Compound  Symmetry  Case  Method  Remark  Result  experiment
FeOCl  Pmmn, #59  -  HSEsol  -  calculated least direct gap 3.24 eV  -
Pb<sub>2</sub>VO<sub>2</sub>(SeO<sub>3</sub>)<sub>2</sub>Cl  P2<sub>1</sub>, #4  -  vdW-DF-cx  -  volume 15.5 Å³ per atom  volume 15.75 Å³/atom (293 K, diffraction)
Tl<sub>2</sub>CeP<sub>2</sub>S<sub>7</sub>  P2<sub>1</sub>/c, #14  -  RPBE  it relaxed far from the starting structure  net moment 0.08 μB per atom  -
cubic Sc<sub>2</sub>O<sub>3</sub>  -  -  DFT (PBE)  -  energy of formation -3.54 eV per atom  formation enthalpy -1910.6 kJ/mol
ThO<sub>2</sub>  Fm-3m, #225  -  RPBE  -  bulk modulus 177 GPa  bulk modulus 193 GPa (fluorite)
ReB<sub>4</sub>  P6<sub>3</sub>/mmc, #194  -  r2SCANh  -  elastic constant C33 1088 GPa; elastic constant C44 204 GPa; elastic constant C66 250 GPa  -
C15 NbCr<sub>2</sub>  Fd-3m, #227  -  rVV10  -  elastic constant C33 306 GPa; elastic constant C44 73.2 GPa; elastic constant C66 73.2 GPa  -
alpha-Cd<sub>3</sub>As<sub>2</sub>  I4<sub>1</sub>/acd, #142  -  PBE0  -  volume 26.1 Å³ per atom  volume 25.36 Å³/atom (100 K, diffraction)
geversite (PtSb<sub>2</sub>)  -  -  vdW-DF3-opt2  -  isotropic shear modulus 57.8 GPa; isotropic Young's modulus 148 GPa; isotropic Poisson's ratio 0.276; elastic constant C11 219 GPa; elastic constant C12 55.0 GPa; elastic constant C13 55.0 GPa  C11 260 GPa (pyrite, single crystal, 298 K, ultrasonic pulse-echo), C12 68 GPa (pyrite, single crystal, 298 K, ultrasonic pulse-echo)
Na<sub>3</sub>Sn<sub>2</sub>ClF<sub>6</sub>  R-3c, #167  r2SCAN-optimized structure  G0W0@r2SCAN, plus r2SCAN's shift by spin-orbit coupling  -  calculated least direct gap 5.95 eV  -
half-Heusler ErPdBi  -  -  HSE06+D3  -  bulk modulus 103 GPa  -
zircon-type ZrSiO<sub>4</sub>  -  r2SCAN-optimized structure  B3LYP  -  calculated least direct gap 6.99 eV  -
CuP<sub>2</sub>  P2<sub>1</sub>/c, #14  -  revPBE+D3  -  volume 15.1 Å³ per atom  volume 16.14 Å³/atom (diffraction)
C15 GdRh<sub>2</sub>  -  -  B3LYP  -  net moment 2.33 μB per atom  saturation moment per atom 2.27 μB (cubic Laves)
hexagonal Sc<sub>3</sub>In  P6<sub>3</sub>/mmc, #194  -  DFT (r2SCAN)  -  spin moment of Sc 0.46 μB  ordered moment 0.051 μB (for Sc, magnetisation)
Dy<sub>3</sub>Ga<sub>5</sub>O<sub>12</sub>  Ia-3d, #230  -  hybrid DFT (HSE06)  -  volume 11.6 Å³ per atom  volume 11.65 Å³/atom (300 K, diffraction)
CsCl-type LaAg  Pm-3m  -  MS2  -  elastic constant C33 66.6 GPa; elastic constant C44 24.2 GPa; elastic constant C66 24.2 GPa  C44 20.9 GPa (270 K, elastic constant measurement)
yellow-phase CsSnI<sub>3</sub>  Pnma, #62  -  DFT-LDA  -  volume 40.1 Å³ per atom  volume 43.59 Å³/atom (300 K, diffraction)
GdAg<sub>2</sub>  I4/mmm, #139  -  PBE0  -  lattice constant a 3.778 Å; lattice constant c 9.331 Å  a = 3.726 Å (C11 type)
sulvanite (Cu<sub>3</sub>VS<sub>4</sub>)  -  -  AM05  -  volume 19.1 Å³ per atom  volume 19.59 Å³/atom (diffraction)
YAg  Pm-3m, #221  -  vdW-DF2  -  energy of formation -0.40 eV per atom  formation enthalpy -53.6 kJ/mol
rock-salt LaSb  Fm-3m  -  DFT (r2SCAN)  -  energy of formation -1.53 eV per atom  formation enthalpy -261.1 kJ/mol (300 K, direct-reaction isoperibol calorimetry)
chalcopyrite CdSnAs<sub>2</sub>  I-42d, #122  -  PBE0  -  Debye temperature 243 K  Debye temperature 234.4 K (T -> 0 K)
rock-salt KBr  Fm-3m  -  vdW-DF3-opt2  -  elastic constant C33 43.2 GPa; elastic constant C44 5.0 GPa; elastic constant C66 5.0 GPa  C44 5.08 GPa (B1, single crystal, 298 K, adiabatic)